{"formula": "lanthanum cobaltate", "sg": "#2", "xc": "r2SCAN+U", "V/N [Å3/atom]": 11.5, "experimental value": "LaCoO3 (Pm-3m): volume 11.15 Å³/atom (diffraction)"}
{"formula": "2H-barium manganese trioxide", "sg": "#194", "xc": "DFT-r2SCAN", "V/N [Å3/atom]": 13.6, "experimental value": "volume 13.54 Å³/atom (diffraction)"}
{"formula": "Si3B4O12", "sg": "#215", "xc": "DFT-PBE", "net spin moment [μ_B/atom]": 0.00}
{"formula": "HfLu2CaO6", "sg": "#26", "case": "without spin polarization", "xc": "DFT-r2SCAN", "theoretical Eg (direct) [eV]": 2.93}
{"formula": "OsPS", "sg": "#14", "xc": "r2SCAN+rVV10", "mass density [g/cm³]": 9.29, "E_hull (compound itself excluded from the hull) [meV/atom]": 71, "cohesive energy [eV/atom]": 5.65, "experimental value": "density 9.24 g/cm³ (arsenopyrite type, 298 K, X-ray density)"}
{"formula": "Nb3UB6", "sg": "#160", "xc": "DFT-PBE", "net spin moment [μ_B/atom]": 0.00}
{"formula": "TaMn2LaO6", "sg": "#86", "xc": "DFT-r2SCAN", "net spin moment [μ_B/atom]": 0.00}
{"formula": "trifluorophosphine oxide", "sg": "#164", "xc": "DFT-HSE06", "theoretical electronic band gap [eV]": 8.01}
{"formula": "LaPtSb2", "sg": "P4/nmm", "xc": "DFT-r2SCAN", "V/N [Å3/atom]": 26.1}
{"formula": "Ca4P2Te", "sg": "#166", "xc": "DFT-HSE06", "net spin moment [μ_B/atom]": 0.00}
{"formula": "Be2MgSe3", "sg": "#5", "xc": "DFT-HSE06", "theoretical electronic band gap [eV]": 3.66}
{"formula": "BiCa2F7", "sg": "#44", "xc": "DFT-HSE06", "theoretical Eg (direct) [eV]": 6.90, "mass density [g/cm³]": 5.37, "E_hull (compound itself excluded from the hull) [meV/atom]": 77}
{"formula": "K2NaInH6", "sg": "Fm-3m", "xc": "r2SCANh", "heat of formation [eV/atom]": -0.20}
{"formula": "IrNiK2O6", "sg": "#12", "xc": "r2SCAN+U", "net spin moment [μ_B/atom]": 0.00}
{"formula": "BeIr3Mn3Ge2", "sg": "#189", "xc": "DFT-r2SCAN", "site magnetic moment (max.) [μB]": 3.82, "μ_0M_s [T]": 1.22, "spin polarization ratio at the Fermi energy (absolute value) [%]": 39, "energy gain of the FM state over the most stable alternative spin configuration [meV per magnetic atom]": 63}
{"formula": "YKS2", "sg": "#166", "xc": "DFT-HSE06", "net spin moment [μ_B/atom]": 0.00}